Calculated properties

Task: estimate the r²SCAN result for orthorhombic BaF₄H₂O₂Te (Pmn2₁, No. 31).
Answer: formation energy from the elements -2.27 eV/atom

Q: What does HSE give for C22H16N2O14 (P-1)?
A: The calculated band gap is 3.86 eV.

Q: What does r²SCAN give for tetragonal Ag₂NaPS₄ (I4̄2m, No. 121)?
A: The ab-plane effective electron mass is 0.29 m_0 and the conduction-band effective mass along c is 0.28 m_0.

Q: What does r²SCAN give for tetragonal Si₂Th₃ (P4/mbm, No. 127)?
A: The V/N is 25.7 Å³ per atom.
In the lab, Si2Th3 (P4/mbm) shows a volume of 25.50 Å³/atom (diffraction).